Computed values

Co3Ir (space group P2/c); r2SCAN; shear modulus 98 GPa; Young's modulus 259 GPa
Ba5Sb2O2 (space group P4/mmm); r2SCAN; volume 33.7 Å³/atom
HfAl8C7 (space group R-3m); r2SCAN; net moment 0.00 μB/atom
potassium fluoride (space group P63/mmc); DD-r²SCANH; calculated band gap 12.00 eV; vs lab value: KF (Fm-3m): band gap = 11.0 eV
NiHf3S6 (space group P31m); HSE06 with spin-orbit coupling; calculated band gap 1.20 eV
Y2Zr7N10 (space group P-1); r2SCAN; net moment 0.00 μB/atom
ZrMnFe (space group Imma), (0 0 1) facet; r2SCAN; surface energy 2.13 J/m2
Zr2N2Se (space group I4/mmm); HSE06; net moment 0.00 μB/atom
Rh5Bi8 (space group C2/m), (1 0 3) facet; r²SCAN+rVV10; surface energy 0.74 J/m2
SrZr4SbN2 (space group Cmcm); r2SCAN; energy of formation -1.32 eV/atom
LaTiN2 (space group P4/nmm), (1 0 2) facet; PBEsol; surface energy 1.33 J/m2
NaBa2BiTe (space group P4/nmm); r²SCAN+rVV10; shear modulus 17 GPa; Young's modulus 43 GPa
ordered CoSb1.5As0.5 (space group P-1); r2SCAN; density 8.20 g/cm³; energy above competing phases 40 meV/atom; cohesive energy 3.46 eV/atom; states at Fermi level 0.05 per eV per atom
HfZrPd (space group P4/nmm); PBEsol; calculated band gap 0.00 eV
ZrAu2 (space group I4/mmm); r2SCAN (remark: the magnetic order is undecided); net moment 0.00 μB/atom
MgAl2Se4 (space group R-3m); rev-vdW-DF2; density 3.85 g/cm³; energy above competing phases 26 meV/atom
CsPt5PbTe2 (space group Cmmm); r2SCAN; bulk modulus 48 GPa
Sc2HfGe4Se9 (space group P-1), (0 1 1) facet; r²SCAN+rVV10; ionization energy 5.15 eV
MgReN2 (space group P63/mmc); r2SCAN; largest atomic moment 0.28 μB; magnetisation 0.00 T; size of the spin polarisation at Fermi level 0.00 %; lead of parallel spins over the best other order -5 meV per magnetic atom
NaGaSiO4 (space group R3); r2SCAN; shear modulus 34 GPa; Young's modulus 88 GPa
LaAuO2 (space group R-3m); HSE06; calculated least direct gap 3.82 eV; calculated band gap with spin-orbit coupling 3.44 eV
Au7Hg (space group R-3m), (01-18) surface; r2SCAN; work function 4.87 eV
Pr2CuTaO6 (space group P21/c); HSE06 (remark: 4f levels left out); calculated least direct gap 2.98 eV; calculated band gap with spin-orbit coupling 2.95 eV
Na6Mg(SO4)4 (space group P1), (2 -1 2) facet; band alignment in G0W0 (on r²SCAN's bands) (remark: a learned potential puts a cut that couldn't be used 0.18 J/m² lower); ionisation energy by G0W0 at the most stable face 9.48 eV; electron affinity by G0W0 0.07 eV
La4MgNi (space group F-43m), (1 0 0) facet, no spin; r2SCAN; surface energy 0.86 J/m2
TiNiB2 (space group Cmcm), (1 5 0) facet, no spin; r2SCAN; work function 4.55 eV
TiSnMoO7 (space group P21/c); r²SCAN+rVV10; calculated band gap 1.76 eV
AgGa5Se8 (space group P-4); r²SCAN+rVV10; net moment 0.00 μB/atom
K2CdTe2 (space group Ibam), neutral tellurium vacancy (V(Te)), Te-rich; r²SCAN+rVV10; defect formation energy 2.61 eV
zinc antimony nitride (space group Imm2); QSGW; calculated band gap 1.70 eV; vs lab value: Zn2SbN3 (alloy, P63mc): band gap = 1.55 eV (film, 4.25 K, near-band-edge photoluminescence)
Ti4VC2N3 (space group C2/m); r2SCAN; energy of formation -1.47 eV/atom
RbK2Sc9Te12 (space group P-31m); r²SCAN+rVV10; bulk modulus 45 GPa